Calculated properties

crystal & space group & system & method & remark & result & measured \\
\hline
TaW7 & P4/mmm & - & the Boltzmann equation for a metal (on r2SCAN's electron-phonon coupling, with PBEsol's spin-orbit correction) & - & electronic mean free path ℓ at T = 300 K from r²SCAN, with any spin–orbit coupling correction included 25.5 nm; phonon-limited electrical resistivity at 300 K (r2SCAN, including any spin-orbit correction) 6.02 uOhm cm; r2SCAN square-wire resistivity ρ (w = 8 nm, T = 300 K, any SOC correction included) 23.1 uOhm cm; Drude relaxation time at 300 K (r2SCAN, with any spin-orbit correction) 24.0 fs; electrical resistivity anisotropy ratio (max/min) 1.02; lowest principal resistivity ρ_min at 300 K (phonon scattering only) 5.98 uOhm cm & - \\
Ba1 Na1 Nb2 O6 & #123 & - & r2SCAN, for the best-conducting or the mean polarisation & - & energy of the lowest-lying plasmon mode for the most conducting or the mean polarization 1.79 eV & - \\
Ba3V2O7 & I4/mmm & - & HSE & - & total magnetic moment per atom 0.00 Bohr magnetons per atom & - \\
Ge1 O6 V2 & #2 & - & r2SCAN+U & - & calculated density 4.83 g/cm3; decomposition energy ΔE_d (compound minus competing phases) 61 meV/atom & - \\
Ni5Ge3 & C2/c & - & r²SCAN & - & calculated density 8.77 g/cm3; decomposition energy ΔE_d (compound minus competing phases) -3 meV/atom; E_coh 4.63 eV atom⁻¹; electronic density of states at the Fermi level N(E_F) 0.56 per eV per atom & - \\
PbTiO4 & I41md & - & MPB, on r2SCAN with the gap of HSE06 & - & min. wavelength for anomalous dispersion (negative β_2) in a waveguide 699 nm & - \\
cubic GeTe & #225 & - & r²SCAN & - & formation energy per atom 0.00 eV atom⁻¹ & GeTe (R3m): formation enthalpy = -33.5 kJ/mol \\
TiO2-II & Pbcn & - & HSE & - & formation energy per atom -3.18 eV atom⁻¹ & TiO2 (phase not stated): formation enthalpy = -944.7 kJ/mol (298 K) \\
K2AgNbS4 & Fddd & - & r2SCAN+rVV10 & - & total magnetic moment per atom 0.00 Bohr magnetons per atom & - \\
Al1 C1 Dy1 O1 & #186 & - & r2SCAN+rVV10 & - & calculated density 6.80 g/cm3; decomposition energy ΔE_d (compound minus competing phases) 23 meV/atom & - \\
LaIr & P63/mmc & - & optB86b-vdW & - & average volume per atom 24.8 Å3/atom & - \\
LuNbN2 & Pnma & - & r²SCAN & - & calculated density 10.17 g/cm3; decomposition energy ΔE_d (compound minus competing phases) 125 meV/atom; E_coh 6.70 eV atom⁻¹; electronic density of states at the Fermi level N(E_F) 0.14 per eV per atom & - \\
Te4 Tl1 Y1 & #125 & - & r²SCAN & - & total magnetic moment per atom 0.00 Bohr magnetons per atom & - \\
Mn4 O9 Ta2 & #165 & - & r2SCAN with independent particles and HSE06's gap, at long wavelengths & - & static birefringence Δn (IPA) 0.087; static refractive index in the independent-particle approximation 2.11 & - \\
Bi2 Mg2 Sr1 & #164 & - & HSE & - & computed min. direct gap 1.13 eV & - \\
K2S2O6 & P321 & - & HSE & - & computed energy band gap 7.09 eV & - \\
(011̄5) Ge1 Sc4 Te3 surface & #166 & - & r2SCAN+rVV10 & - & specific surface energy 0.83 J m-2 & - \\
I-Cu₂WS₄ & - & - & TASK & - & computed direct–fundamental bandgap difference (TASK) 0.23 eV & - \\
Ba1 Nb2 O6 & #51 & - & HSE & - & formation energy per atom -2.92 eV atom⁻¹ & - \\
Ba3Ca3Sb2N2 & P63/mmc & - & HSE06, with r2SCAN's spin-orbit correction & - & computed photodiode band gap 1.32 eV & - \\
Al4 Bi2 O9 & #55 & - & G0W0 with spin-orbit coupling & - & computed energy band gap 4.69 eV & - \\
La3GaTe6 & Cmc21 & - & r2SCAN's bands fitted to HSE06's (with spin-orbit coupling) & - & energy gap E_g of the band structure used, at the HSE06+SOC level 1.33 eV & - \\
ordered Cd₀.₅Zn₀.₅Te₀.₇₅Se₀.₂₅ & #5 & - & HSEsol & - & average volume per atom 29.2 Å3/atom & - \\
TmCuTe2 & P3m1 & (11-20) surface & r²SCAN & - & specific surface energy 0.54 J m-2 & - \\
IrSb & P63/mmc & - & r²SCAN & - & shear modulus G 68 GPa; elastic modulus (E) 182 GPa & - \\
Ag1 Al1 O2 & #33 & - & HSE & without LO-TO splitting & ω_max(Γ) 866 cm-1 & Ag1 Al1 O2 (3-layer polytype, R-3m): highest zone-centre phonon = 711 cm⁻¹ (powder, Raman) \\
hexagonal VSi₂ & - & - & r²SCAN & - & hyperbolic window width ΔE 0.00 eV; chroma √(a*² + b*²) 5; CIELAB L* 76; a* (+ red, − green) 0.00; b* value 5; smallest principal value of ħω_p 2.38 eV & - \\
O6 Pb2 Sb1 Y1 & #15 & - & HSE & - & average volume per atom 14.5 Å3/atom & volume = 14.33 Å³/atom (300 K, diffraction) \\
Ge1 Hf1 Mn1 & #189 & - & r²SCAN & - & intermediate principal plasma energy normalized to the largest 0.53; solar absorptance of a flat surface 48 %; visible light transmission (VLT) at 10 nm film thickness 24 %; quasi-static Q_LSPR (−ε_1/ε_2) at 633 nm 0.00; reflectivity R(λ = 633 nm) 50 %; polarised reflectance contrast ΔR at 633 nm 3 points & - \\
(310) Ag1 In1 Se3 Zn1 surface & #20 & - & r²SCAN & - & IP 5.83 eV & - \\
ordered ScSe₀.₇₅S₀.₂₅ & #65 & - & r²SCAN & - & total magnetic moment per atom 0.00 Bohr magnetons per atom & - \\
Al1 Cl6 Cr1 & #5 & - & r2SCAN+U & - & calculated density 2.57 g/cm3; decomposition energy ΔE_d (compound minus competing phases) -3 meV/atom & - \\